Simulation summary

According to PBE0, Sr3Bi2O8 (space group R-3m) has a calculated Eg (direct) of 3.398 eV.
At the r2SCAN level, Ta3Si5C8 (space group P-4) shows an enthalpy of formation of 0.0 eV/atom.
According to LDA, Mn3Fe2O5 (space group R-3m) (remark: doubtful: it includes the strain energy of another functional's geometry) has an enthalpy of formation of -1.2 eV/atom.
According to HSEsol, SrPbHf2O6 (space group P4/mmm) (on the lattice of SrPbTi2O6) has a calculated electronic band gap of 4.9 eV.
According to SevenNet-0 (machine-learned potential), Ba6PtSnO2 (space group P4/mmm) has an enthalpy of formation of -1.4 eV/atom.
At the PBEsol level, TaNb2WRu2 (space group P4mm) (+1.5% biaxial strain in the (110) plane) shows an average DOS within approximately ±0.2 eV of the Fermi level of 0.858 states/eV per atom, an E(ε) − E(0) of 7.460 meV atom⁻¹ and an avg. in-plane stress (+ = tension) of 5.137 GPa.
At the r2SCAN level, a sheet of GaSBr shows an E_vac − E_VBM of 6.7 eV.
At the PBEsol level, PtTl4 (space group Im-3m) (at 2 GPa) shows an average DOS within approximately ±0.2 eV of the Fermi level of 0.576 states/eV per atom.
At the r2SCAN level, Hf4TiO10 (space group C2/m) (remark: doubtful: it includes the strain energy of another functional's geometry) shows an enthalpy of formation of -3.7 eV/atom.
At the LDA level, Re2SeTe3 (space group P3m1) shows a magnetization M of 0.0 μB/atom.
According to LAK, Al4HfTiO10 (space group Amm2) (-1.2% biaxial strain in the (001) plane) has a directional harmonic mean hole mass ⟨1/mh*⟩⁻¹ of 1.033 mₑ.
At the PET-OMAD-S (machine-learned potential) level, C15 Au2Na (-1.5% uniaxial strain along [110]) shows a mean atomic volume of 20 A^3/atom. Measurements on unstrained Au2Na (Fd-3m) find a volume of 20.16 Å³/atom (diffraction).
At the PBE0@PBE level, InAl3N4 (space group Pm) shows a calculated electronic band gap of 4.0 eV.
At the MACE-MPA-0 (machine-learned potential) level, Ba2PbZrO6 (space group P4/mmm) (remark: without LO-TO splitting) shows a highest phonon wavenumber at q = 0 (without LO–TO splitting) of 634 cm⁻¹.
At the r2SCAN+rVV10 level, Ga2Al4N3Sb3 (space group P3m1) (at 1 GPa) shows an average DOS within approximately ±0.4 eV of the Fermi level of 0.263 states/eV per atom.
At the r2SCAN+rVV10 level, BiTiO3 (space group R3m) shows a mean atomic volume of 13 A^3/atom.